First-principles data

Task: estimate the GGA-PBEsol result for rhombohedral ordered In0.375Ga0.625P0.25As0.75 [R3m] ((0001)-plane biaxial strain: +0.8%).
Answer: mean atomic volume 24.3 Å^3/atom

Q: What does r²SCAN give for monoclinic Al4GaP2N3 [C2]?
A: The mean atomic volume is 13.8 Å^3/atom.

Q: What does r²SCAN give for tetragonal AlCr6Si [P4/mmm] (remark: doubtful)?
A: The mean atomic volume is 12.7 Å^3/atom.

Q: What does r²SCAN give for hexagonal RhRu3 [P63/mmc]?
A: The mean atomic volume is 13.5 Å^3/atom.

Task: estimate the PET-OMat-S (machine-learned potential) result for monoclinic ordered CdPbP0.5Sb1.5 [C2].
Answer: mean atomic volume 35.1 Å^3/atom

Task: estimate the AM05 result for trigonal ScLiTe2 [P-3m1].
Answer: mean atomic volume 25.3 Å^3/atom

As measured, unstrained GeO2 (P3121) has a volume of 13.54 Å³/atom (298 K, diffraction).
Task: estimate the rigid-ion Morse (force field) result for alpha-quartz germanium dioxide (-1.6% uniaxial strain parallel to [1-100]).
Answer: mean atomic volume 16.3 Å^3/atom

Q: What does GGA-PBEsol give for trigonal ZnBaOTe [P3m1]?
A: The mean atomic volume is 24.8 Å^3/atom.